Q: What does HSE give for InNb4C2Se (P-6m2)?
A: The calculated energy gap is 0.00 eV.

Task: estimate the HISS+SOC result for the (110) facet of cubic BaF2 (film 10.9 angstroms in thickness).
Answer: calculated energy gap 8.11 eV
When bulk BaF2 (Fm-3m) is measured, the band gap is 10.6 eV.

Task: estimate the r²SCAN result for the (110) facet of Al4Ni3Ru (P4/mmm) (film 4.2 angstroms in thickness).
Answer: calculated energy gap 0.00 eV

Task: estimate the r²SCAN result for the (11-20) facet of Ag2LaSrGe2 (P-3m1) (film 6.8 angstroms in thickness).
Answer: calculated energy gap 0.00 eV

Q: What does HSE12 give for a thin film exposing the (110) face of AlRhFeHf (thickness ≈ 9 Å, Tl substituted for the outermost Al)?
A: The calculated energy gap is 0.00 eV.

Q: What does DFT-LDA give for L12 PtFe3 (Pm-3m)?
A: The calculated energy gap is 0.00 eV.

Q: What does HSE give for the (100) facet of MnCaOS (Cmc21) (film 9.4 angstroms in thickness) (remark: not the ground state)?
A: The calculated energy gap is 2.54 eV.

Q: What does HSE give for the (100) facet of Pd7LaAs2 (I4/mmm) (film 4.1 angstroms in thickness)?
A: The calculated energy gap is 0.00 eV.

Q: What does HSE12s give for the (001) surface of ZrMoGe (Pnma) (12.4 Å film)?
A: The calculated energy gap is 0.00 eV.

Q: What does r²SCAN give for the (100) facet of SnCdNaKS4 (I-4) (film 17.4 angstroms in thickness)?
A: The calculated energy gap is 2.36 eV.

Task: estimate the GGA-PBEsol result for ordered Ru2Si1.5Ge1.5 (C222).
Answer: calculated energy gap 0.27 eV

Task: estimate the HSE12s+SOC result for AuBa2N (R-3m).
Answer: calculated energy gap 1.08 eV

Q: What does TPSSh give for RbKCs2Te6 (Cm)?
A: The calculated energy gap is 1.25 eV.

Q: What does HISS give for Ga4BP4Sb (R3m)?
A: The calculated energy gap is 0.00 eV.

Q: What does HSE give for CuZn3MnZr (R3m)?
A: The calculated energy gap is 0.00 eV.

Q: What does LDA (VWN) give for the (001) facet of SnZr3 (Cmcm) (film 10.3 angstroms in thickness)?
A: The calculated energy gap is 0.00 eV.
In experiments on bulk SnZr3 (A15, Pm-3n), the band gap is 0 eV (a metal, no gap).

Task: estimate the r²SCAN+D3(BJ) result for VSe2H (R3m).
Answer: calculated energy gap 0.93 eV

Task: estimate the GGA-PBEsol result for ZnAgSc4 (P4/mmm).
Answer: calculated energy gap 0.00 eV

Task: estimate the r²SCAN-L result for an atomically thin sheet of AgNb2F12 (P-1) (1-layer-thick film).
Answer: calculated energy gap 0.00 eV

Q: What does HSE give for ZrF4 (P21/c)?
A: The calculated energy gap is 7.84 eV.

Q: What does HISS give for the (110) facet of Cu2Tl2GeTe4 (Fmm2) (film 16.5 angstroms in thickness)?
A: The calculated energy gap is 1.33 eV.

Q: What does HSE give for MoPd8 (I4/mmm)?
A: The calculated energy gap is 0.00 eV.

Q: What does HSE give for Cu2Ag3 (P4/mmm)?
A: The calculated energy gap is 0.00 eV.

Q: What does r²SCAN give for the (010) facet of Al2FeLiO6 (C2/m) (film 16.8 angstroms in thickness) (remark: not the ground state)?
A: The calculated energy gap is 1.09 eV.

Q: What does HSE give for the (110) facet of Zn2MgO3 (C2221) (film 12.9 angstroms in thickness)?
A: The calculated energy gap is 2.94 eV.
In experiments on Zn2MgO3 (alloy, P63mc), the band gap is 3.99 eV (film, optical transmission).

Q: What does SG4 give for CuLiHPS4 (P1)?
A: The calculated energy gap is 1.83 eV.

Task: estimate the HSE result for a thin film exposing the (0001) face of Sn3Cu2 (thickness ≈ 8 Å, Ag substituted for the outermost Cu).
Answer: calculated energy gap 0.00 eV

Q: What does HSE give for BiIrSb (P21/c)?
A: The calculated energy gap is 0.23 eV.

Q: What does DD-r²SCANH give for Ba3Ti2MnO9 (P-3m1)?
A: The calculated energy gap is 2.86 eV.

Q: What does HSE12s give for Mo6WNb3 (P21/m)?
A: The calculated energy gap is 0.00 eV.

Q: What does HSE give for Cd2ZnBe2SSe4 (Cm)?
A: The calculated energy gap is 2.57 eV.

Task: estimate the PBEsol+DMFT result for the (100) facet of CoLaSb2 (P4/nmm) (film 4.3 angstroms in thickness).
Answer: calculated energy gap 0.00 eV